1. Ca-Ag-Al compound Ca3Ag2Al7 [R-3m, rhombohedral]: r2SCAN B_0 69 GPa
2. CaNi2Si2 (calcium nickel silicide) [I4/mmm, tetragonal]: r2SCAN E_form -0.7 eV per atom
3. V-Fe-Al compound VFe3Al2 [P-3m1, trigonal], double counting: fixed, bands: r2scan, kelvin: 600: r²SCAN+DMFT at 600 K with a fixed double counting (remark: with mostly assumed scattering) electronic thermal conductivity κ_e in the paramagnetic state at 600 K from DMFT 9.2 W/m·K
4. SmPd2Ge (samarium palladium germanide) [Pnma, orthorhombic]: r2SCAN volume per atom 19 Å³ per atom
5. FeTiO3 [P-1], gap: own, wavelength: 589, thickness: 500: r²SCAN+U calculated absorption onset offset E_onset − E_g 0.07 eV, calculated Kane energy at the minimum direct band gap 0.05 eV, real part of the complex refractive index at 589 nm 2.88, Δn(589 nm) 0.160; vs expt.: FeTiO3 (ilmenite, R-3): refractive index 2.7 (at 589 nm, in the basal plane)
6. InGeTe3 [P-31m, trigonal]: r²SCAN+rVV10 c-axis κ_lat at room temperature from first-principles Boltzmann transport (r²SCAN) 0.76 W/m·K, Λ at κ_cum/κ_L = 0.5 (r2SCAN phonon BTE, 300 K) 35.6 nm, Γ_4ph/Γ_total of heat-carrying phonons at room temperature (r2SCAN, BTE) 7.0 %; vs expt.: InGeTe3 (R-3): thermal conductivity 1.083 W/(m K) (polycrystal, 300 K, less the electrons' part, total conductivity less the Wiedemann-Franz electronic part)
7. chromium titanium aluminum carbide (TiCr2AlC2) [P6_3/mmc, hexagonal]: r2SCAN E_form -0.4 eV per atom
8. orthorhombic antiperovskite Sr3SiO: r2SCAN e-ph coupling parameter for 0.05 excess electrons per atom using the r²SCAN functional 0.178, ω_log (r2SCAN, electron doping of 0.05 e/atom) 13.5 meV, superconducting T_c from an anisotropic r2SCAN calculation with 0.05 extra electrons/atom 0.0 K, superconducting critical temperature T_c with 0.05 added electrons per atom in r2SCAN 0.0 K
9. perovskite samarium scandate: HSE06 (remark: 4f levels left out) calculated lowest direct bandgap 6.23 eV, calculated band gap with SOC 6.21 eV; vs expt.: SmScO3 (Pnma): optical gap 5.55 eV (from extrapolating the direct absorption edge, at an unstated temperature, by spectroscopic ellipsometry, on a film), band gap 5.55 eV (film, ellipsometry)
10. ZrTi2O (zirconium titanium oxide) [Cmmm, orthorhombic]: r2SCAN crystallographic density D_x 5.67 g/cm³, energy relative to competing phases -34 meV atom⁻¹, N(E_F) 0.57 per eV per atom
11. Ag2ZnGeTe4 [I-4, tetragonal]: r2SCAN high-frequency dielectric constant ε_∞ (r2SCAN) 11.76
12. Y9Ga5S21 (yttrium gallium sulfide) [R3, rhombohedral]: HSE06 E_form -1.8 eV per atom